orthorhombic PrW4Si2 in Cmmm, orthorhombic; r2SCAN meta-GGA; formation energy: -0.04 eV per atom
monoclinic SnGeSeS in P21/m, monoclinic; r²SCAN+rVV10; formation energy: -0.36 eV per atom
rhombohedral Lu2Sc6MgIr9 in R-3, rhombohedral; r2SCAN meta-GGA; formation energy: -1.02 eV per atom
monoclinic V2O5 in C2/m, monoclinic, spin-restricted; r²SCAN+D4; formation energy: -2.46 eV per atom [experiment: V2O5 (Pmmn): formation enthalpy -1551 kJ/mol (powder, 298 K, standard enthalpy quoted from the CRC Handbook)]
N-phase NaNbO3; r²SCAN+rVV10; formation energy: -2.78 eV per atom [experiment: NaNbO3 (rhombic, Pbcm): formation enthalpy -1325 kJ/mol (298 K)]
Ag4Cd4Ga3AlTe6Se6 in P1; r2SCAN meta-GGA; formation energy: -0.53 eV per atom
rutile-type RhO2; r2SCAN meta-GGA; formation energy: -0.97 eV per atom [experiment: formation enthalpy -245 kJ/mol (extrapolated from measurements at 850 to 1,050 K, at 298 K, from a solid-state electrochemical cell's emf)]
ScSbS3 in R3m; r²SCAN+rVV10; formation energy: -1.19 eV per atom
rhombohedral CaNiO2 in R-3m, rhombohedral; r2SCAN meta-GGA; formation energy: -2.13 eV per atom
Ca2Zr7O16 in Cm; r2SCAN meta-GGA; formation energy: -3.64 eV per atom
trigonal Al2HfS4 in P3m1, trigonal; r²SCAN+rVV10; formation energy: -1.35 eV per atom
tetragonal Sr2TiGeO6 in P4/mmm, tetragonal; r²SCAN+rVV10; formation energy: -3.04 eV per atom